Crystal & Space group & Case & Method & Theoretical min. direct gap [eV] & experimental value \\
\hline
cubic SrTiO3 & Pm-3m & - & GW (G₀W₀@PBE) & 3.767 & smallest direct gap 3.75 eV (perovskite, ellipsometry) \\
Bi2Te2S & - & sheet, +2.4% uniaxial strain along a shortest lattice vector & DFT-HSE06 & 1.599 & - \\
SrPbZrTiO6 & P4mm & - & GW (G₀W₀@PBE) & 4.048 & - \\
As1 I4 Tl1 & Cmmm, no. 65 & - & DFT-PBEsol & 0.492 & - \\